First-principles data

PBE+D3(BJ) gives trigonal MoSTe [P3m1, #156] (biaxial ε∥ = +2.4%, (0001) plane) an atomic volume of 21.2 Å³ per atom. Measurements on HfO2 (P21/c) find a volume of 11.53 Å³/atom (diffraction). DFT-PBE predicts that tetragonal HfO2 [P42/nmc, #137] has an atomic volume of 11.3 Å³ per atom.